First-principles data

CaWMnP2 in I-4m2 by HSE → net magnetic moment μ 0.61 Bohr magnetons per atom
AlTiN2 in #166 by SCAN (remark: doubtful: it includes the strain energy of another functional's geometry) → E_f -1.63 eV per atom
ordered HgS0.25Se0.5Te0.25 in #5 by Stillinger-Weber (force field) → polycrystalline shear wave velocity 1.504 km/s, Debye temperature (elastic) 164.4 K
Re5WNb2 in #44 by HSE (remark: doubtful: it includes the strain energy of another functional's geometry) → E_f -0.07 eV per atom
MgZrIrCo in P-43m by GGA-PBEsol → V/N 15.4 Å³ per atom
Bi2ScSb in #36 by BEEF-vdW → computed E_gap 0.00 eV
In2TlCsICl3 in #1, P1 configuration, 45% heteroatomic pairs by GGA-PBEsol → isotropic shear modulus μ (Hill approximation) 5.01 GPa, aggregate Young's modulus Y (VRH) 12.99 GPa, ω_max(Γ) of the simulation cell 175.6 1/cm, total-energy difference E − E(ordered Pm) -25.66 meV/atom, ν_VRH 0.297, longitudinal sound speed in the polycrystalline material 1.893 km/s
Al3YO6 in #148 by GGA-PBEsol → lowest zone-centre optic mode frequency (negative when imaginary) 94.58 1/cm, average electronic part of the relative permittivity 3.473, long-wavelength index of refraction (isotropic average) 1.864, ne − no -0.114
rhombohedral perovskite GaLaO3, +3.6% [0001]/[1-100] shear strain by OFR2 (remark: doubtful) → hole effective mass mh* harmonically averaged over directions 1.329 mₑ
ordered Hg0.5Zn0.5Se0.25Te0.75 in #115 by GGA-PBEsol → E_f -0.30 eV per atom
MnZnO3 in #63 by GGA-PBEsol → ρ 4.131 g cm⁻³, average nearest-neighbour interatomic distance 1.798 Å, a-axis lattice constant 5.280 Å, lattice parameter b 9.760 Å, unit cell dimension c 5.252 Å, average distance from the Zn site to its 5 nearest neighbors 2.042 Å
Ca7Sb3O2 in I4/mmm by r²SCAN → E_f -1.84 eV per atom
trigonal Ga2FeS4, magnetic moments reversed on every other (10-10) plane by r2SCAN+rVV10 (remark: doubtful: the cells may differ in a second way, such as a distortion that only some of them made, so their differences needn't come from the stated change) → energy relative to the ferromagnetically initialized state 3.65 meV per Fe atom
ordered MgSn0.5Si0.5N2 in #82 by GGA-PBEsol → lowest zone-centre optic mode frequency (negative when imaginary) 225.8 1/cm, average electronic part of the relative permittivity 5.277, long-wavelength index of refraction (isotropic average) 2.297, ne − no 0.091
C30H18 in #14, at 4 gigapascals by rVV10 → computed minimum direct energy gap 2.141 eV
YTaGe in I4/mmm by GGA-PBEsol → V/N 20.4 Å³ per atom
Ti6MnCo in I4/mmm by LDA → density of states within about 0.2 eV of the Fermi energy 1.291 states/eV per atom
Na2SeS in P63mc by DSH → computed minimum direct energy gap 2.548 eV
In2MgSe2Te2 in #5, under biaxial strain of -3.6% in the (001) plane by HSE → computed minimum direct energy gap 1.721 eV, hole effective mass mh* harmonically averaged over directions 0.278 mₑ, strain energy 16.98 meV/atom, average of the two in-plane principal stresses (tension taken as positive) -2.383 GPa
ordered Cs0.5K0.5Te0.5Se0.5 in #156, +1.2% strain applied along the [11-20] axis by LDA → strain energy 0.238 meV/atom, σ_uniaxial (tensile > 0) 0.158 GPa
BiY2O2 in #139, at 7.5 gigapascals by LAK → density of states within about 0.2 eV of the Fermi energy 0.108 states/eV per atom
CuAu-ordered InCuS2 in #115 by LDA → V/N 20.1 Å³ per atom; vs measured: InCuS2 (I-42d): volume = 21.22 Å³/atom (diffraction)
C11b AlCr2 in #139, uniaxially strained by +2% along [100], zero transverse strain by HSE → density of states within about 0.2 eV of the Fermi energy 0.483 states/eV per atom, mean carrier speed at the Fermi energy 4.729 10⁵ m/s
Zr2IrRu3 in R-3m, +1.5% biaxial strain in the (0001) plane, other dimensions held by rMS-RPBEl → strain energy 11.86 meV/atom, average of the two in-plane principal stresses (tension taken as positive) 7.641 GPa